DFT results

Within PET-OMAD-S (machine-learned potential), A15 Nb3In (biaxially strained by +1% in the (001) plane) is found to have a volume of 18.4 Å³ per atom. When unstrained Nb3In (Pm-3n) is measured, the volume is 18.64 Å³/atom (diffraction).

CdI2-type zirconium(IV) selenide (under 0.5 GPa pressure) was studied in r²SCAN+D3(BJ), where its volume equals 25.1 Å³ per atom.

Within PBEsol, hexagonal FePdS2 [P-6m2] (-3% uniaxial strain parallel to [0001]) is found to have a volume of 14.5 Å³ per atom.

tetragonal LaPdSb2 [P4/nmm] was studied in PBEsol, where its volume equals 24.8 Å³ per atom.

ScCuO3 [R-3c] was studied in PBEsol+U, where its volume equals 9.8 Å³ per atom.

Within EAM (force field), tetragonal WCu3 [I4/mmm] is found to have a volume of 13.3 Å³ per atom.

rhombohedral ScZn3AlO6 [R3m] was studied in PBEsol, where its volume equals 11.1 Å³ per atom.

triclinic C4H8N10O8 [P-1] (biaxially strained by +0.8% in the (010) plane) was studied in r²SCAN+D3(BJ), where its volume equals 9.5 Å³ per atom. When unstrained C4H8N10O8 (P-1) is measured, the volume is 9.79 Å³/atom (296 K, diffraction).

Within PBEsol, orthorhombic Ta2Al3 [Cmcm] is found to have a volume of 16.1 Å³ per atom.

Within r2SCAN, AlGa4NP4 [P1] (-2.4% biaxial strain in the (001) plane) is found to have a volume of 17.5 Å³ per atom.

Within HSE06, monoclinic CuAgIn2S3Te [Cm] is found to have a volume of 25.0 Å³ per atom.

rhombohedral ordered Mg0.8Zn0.2Te [R-3m] was studied in PBEsol, where its volume equals 25.2 Å³ per atom.

monoclinic ordered Cd0.4Hg0.6S0.4Se0.6 [Cm] (biaxially strained by -2.4% in the (100) plane) was studied in Stillinger-Weber (force field), where its volume equals 26.0 Å³ per atom.

tetragonal Zr3V2C3N2 [I4/mmm] was studied in HSE06, where its volume equals 11.0 Å³ per atom.

Within r²SCAN+SOC, orthorhombic Ca2Pt2Ga [Immm] is found to have a volume of 21.1 Å³ per atom.

Within MACE-MPA-0 (machine-learned potential), AsTe [Fm-3m] (-1% uniaxial strain along [001]) is found to have a volume of 25.6 Å³ per atom.

Within HSE06, rhombohedral AgAl4 [R-3m] (-2.4% uniaxial strain parallel to [1-100]) is found to have a volume of 16.3 Å³ per atom.

tetragonal MgAu5P [P4/mmm] was studied in PBEsol, where its volume equals 17.3 Å³ per atom.

Within PBEsol, CaHgGe [P4/nmm] is found to have a volume of 23.5 Å³ per atom.

CrGa2As2 [Ibam] was studied in SevenNet-0 (machine-learned potential), where its volume equals 17.3 Å³ per atom.

trigonal ordered Hf0.5Zr1.5SnAs [P3m1] was studied in HSEsol, where its volume equals 21.4 Å³ per atom.

trigonal TiNb3CN3 [P3m1] (biaxially strained by -0.8% in the (0001) plane) was studied in PBEsol, where its volume equals 10.4 Å³ per atom.

cubic Be5Fe [F-43m] (spin polarization neglected) was studied in PBEsol, where its volume equals 8.0 Å³ per atom.

monoclinic InSbF6 [C2/m] (+3% uniaxial strain parallel to [100]) was studied in PBEsol, where its volume equals 18.4 Å³ per atom.

BaSr2MgTe4 [Cmmm] (P2/m order with 62% unlike pairs) was studied in SevenNet-l3i5 (machine-learned potential), where its volume equals 36.3 Å³ per atom.

HfSn2PtS8 [P2/m] was studied in r²SCAN+D3(BJ), where its volume equals 22.1 Å³ per atom.

Au2CdGeS4 [Pmn21] was studied in PET-OMat-S (machine-learned potential), where its volume equals 25.1 Å³ per atom.

Within PBEsol, tetragonal VCr5Sn2 [P-4m2] is found to have a volume of 13.4 Å³ per atom.

cubic ScIrCoSn [F-43m] was studied in r²SCAN+rVV10, where its volume equals 15.9 Å³ per atom.

Within r2SCAN, Pd2BiTe [P-6m2] is found to have a volume of 22.2 Å³ per atom.

Rb2CaPbBr6 [Fm-3m] was studied in B3LYP, where its volume equals 41.5 Å³ per atom.

rhombohedral Al7PAs4Sb2 [R3m] was studied in r2SCAN, where its volume equals 24.3 Å³ per atom.